Formula; Space group; System; Method; Remark; Result; expt.
Mg2IrPtCu4; I4/mmm; -; LDA; doubtful: it includes the strain energy of another functional's geometry; enthalpy of formation -0.23 eV/atom; -
TaCu2; I4/mmm; -; PET-OMat-S (machine-learned potential); -; average volume per atom 14.0 A^3/atom; -
rhombohedral Bi2Se3; -; [0001] axis strained uniaxially by -3%; r²SCAN+D3(BJ); without LO-TO splitting; maximum zone-center phonon frequency (no LO-TO splitting) 182 cm-1; unstrained Bi2Se3 (rhombohedral tetradymite, R-3m): highest zone-centre phonon = 178.2 cm⁻¹ (single crystal, 10 K, Raman scattering)
MgAgAl4; C2/m; biaxial ε_∥ = +0.8%, (001) plane; r2SCAN; without LO-TO splitting; maximum zone-center phonon frequency (no LO-TO splitting) 315 cm-1; -